ordered NaMgSb$_{0.5}$As$_{0.5}$ [Pccm], periodic 2/2 multilayer by r2SCAN meta-GGA (remark: doubtful: it includes the strain energy of another functional's geometry) → E$_{form}$ -0.72 eV per atom
PtSeTe, sheet, two layers, turned 180°, Te over Te by PBE+D3(BJ) → cell length a 3.859 Å, mean distance to the closest neighbouring atom 2.598 Å, geometric thickness (center to center of the outermost atoms) 8.055 Å, center-to-center interlayer distance 5.334 Å
Zn$_2$PBr, nanosheet, bilayer, parallel stacking, Br over Zn by HSE06 hybrid DFT (remark: doubtful) → VBM depth below vacuum 4.51 eV
indium monotelluride, nanosheet by PBE+D3 (remark: doubtful: it includes the strain energy of another functional's geometry) → E$_{form}$ -0.28 eV per atom
nickel monocarbide [Cmcm] by MACE-MPA-0 (machine-learned potential) → average volume per atom 8.1 Å³/atom
magnesium metasilicate [C2/m] by revPBE → average electron effective mass 0.37 m_0
ordered In$_{0.5}$Ga$_{0.5}$Se$_{0.5}$Te$_{0.5}$, nanosheet, bilayer, one layer rotated by 180°, Te directly above Se by PBE+D3(BJ) → bilayer E$_{bind}$ per unit area 0.188 J/m^2
Al$_2$NiCo [P4/mmm] by DFT (PBE) (remark: doubtful: it includes the strain energy of another functional's geometry) → E$_{form}$ -0.60 eV per atom
Mg2SnGeO6 [Cm], 1 + 1 superlattice by SevenNet-l3i5 (machine-learned potential) → E$_{form}$ -1.96 eV per atom
ordered Hf$_{0.5}$Ti$_{0.5}$GeSi [F222], periodic 1/1 multilayer by DFT (PBE) → average volume per atom 16.2 Å³/atom
Tl$_2$Eu [P6$_3$/mmc] by DFT (PBEsol) → magnetization M 2.34 μB per atom
SnGeSi$_4$ [I$\bar{4}$m2], periodic 1/1 multilayer by vdW-DF → bulk elastic modulus 61 GPa
MoHfN$_2$ [P$\bar{6}$m2] by WC (remark: doubtful: it includes the strain energy of another functional's geometry) → E$_{form}$ -1.09 eV per atom
tantalum diselenide, nanosheet, bilayer, one layer rotated by 180°, Se directly above Ta by DFT (PBE) → WF 5.38 eV
silver selenide [Fm$\bar{3}$m] by r2SCAN meta-GGA → average volume per atom 21.8 Å³/atom; vs experiment: Ag2Se (P212121): volume 19.86 Å³/atom (290 K, diffraction)
ordered Hf$_{0.5}$Zr$_{0.5}$STe$_{0.5}$Se$_{0.5}$ [P3m1], periodic 2/2 multilayer by PBE+D3(BJ) → average volume per atom 23.9 Å³/atom
ordered PbHf$_{0.5}$Zr$_{0.5}$O$_3$ [P4mm], periodic 1/1 multilayer by WC → hole conductivity effective mass (directional harmonic mean) 0.572 m_0
VTeSe, sheet, two layers, turned 180°, Se over V by vdW-DF → theoretical band gap E$_g$ 0.00 eV
ZnBiHf [Pmmn], periodic 2/2 multilayer by r2SCAN meta-GGA → mean interatomic distance between hafnium and its 4 nearest neighbouring atoms 2.867 Å
ordered KCl$_{0.5}$I$_{0.25}$Br$_{0.25}$ [P2/c], periodic 2/2 multilayer by MACE-MPA-0 (machine-learned potential) → bulk elastic modulus 15 GPa
Zn$_2$SrN$_2$ [P$\bar{3}$m1] by DFT (PBE) → average electron effective mass 0.08 m_0
zirconium disulfide, nanosheet, bilayer, parallel stacking, S over Zr by r2SCAN+rVV10 → electron affinity (EA) 5.48 eV
Nb$_2$VTaC$_2$N$_2$ [Pm], periodic 1/1 multilayer by LAK → DOS near E$_F$ (about ±0.4 eV) 0.557 states/eV per atom
MoNbS$_4$ [Cm] by GFN1-xTB (tight binding) (remark: doubtful: it relaxed to a cell whose proportions differ from the given one's by over 8%) → DOS near E$_F$ (about ±0.4 eV) 0.633 states/eV per atom
Ga$_3$PAsSb [P3m1] by r2SCAN+D3(BJ) (remark: doubtful: it includes the strain energy of another functional's geometry) → E$_{form}$ -0.33 eV per atom
AlRu$_2$Nb [P4/mmm] by PW91 (remark: doubtful: the average over energy may be far from the value at the Fermi level itself, and can even change the other way) → DOS near E$_F$ (about ±0.4 eV) 0.345 states/eV per atom
PdTeSe [P3m1] by DFT (PBEsol) → average volume per atom 21.4 Å³/atom
tin ditelluride, nanosheet by r2SCAN+D3(BJ) (remark: doubtful) → DOS near E$_F$ (about ±0.2 eV) 0.378 states/eV per atom
Mo$_2$Ta [Fmmm] by DFT (PBE) → theoretical band gap E$_g$ 0.00 eV
InSbTe$_3$, nanosheet, 2L, θ = 180°, Te aligned over a deeper Te atom by PBE+D3 (remark: doubtful: the k-points may have missed a band edge, or a crossing of bands) → VBM depth below vacuum 4.34 eV
SnTaBa$_2$O$_6$ [P4/mmm], periodic 1/1 multilayer by DFT (PBEsol) → arithmetic mean of the Voigt and Reuss shear moduli 79.38 GPa, polycrystalline Young's modulus (Hill) 199.1 GPa
NbTaSrLi$_2$O$_7$ [I4mm], periodic 1/1 multilayer by DFT-LDA → average electron effective mass 0.41 m_0